Sc2Pt2SnTe (scandium platinum tin telluride) in I-42d by PBE -> ΔHf -1.10 eV atom⁻¹
Rb2MnBr6 (rubidium manganese bromide) in Fm-3m by r2SCAN -> ΔHf -1.39 eV atom⁻¹
KNbV2O8 (potassium niobium vanadium oxide) in Cmcm by r2SCAN+rVV10 -> ΔHf -2.65 eV atom⁻¹
KAcF4 in Pmn21 by r2SCAN -> ΔHf -4.03 eV atom⁻¹
RbScS2O8 in C2/m by r2SCAN -> ΔHf -2.22 eV atom⁻¹
manganese diantimonide in P43212 by r2SCAN+rVV10 -> ΔHf 0.08 eV atom⁻¹
LuPaO4 (lutetium protactinium oxide) in P4/mmm by r2SCAN -> ΔHf -3.98 eV atom⁻¹
YSn2 intermetallic in Cmcm by r2SCAN -> ΔHf -0.64 eV atom⁻¹; vs observed: formation enthalpy = -195 kJ/mol (give or take 0.043, at room temperature, by calorimetry)
U2V intermetallic in P6/mmm by r2SCAN -> ΔHf -0.09 eV atom⁻¹
NaTl2InF6 (sodium thallium indium fluoride) in Fm-3m by PBE0 -> ΔHf -2.42 eV atom⁻¹
disulfur dibromide in Aea2 by r2SCAN+D4 -> ΔHf -0.05 eV atom⁻¹
CoRh2Se4 in Fd-3m by r2SCAN -> ΔHf -0.47 eV atom⁻¹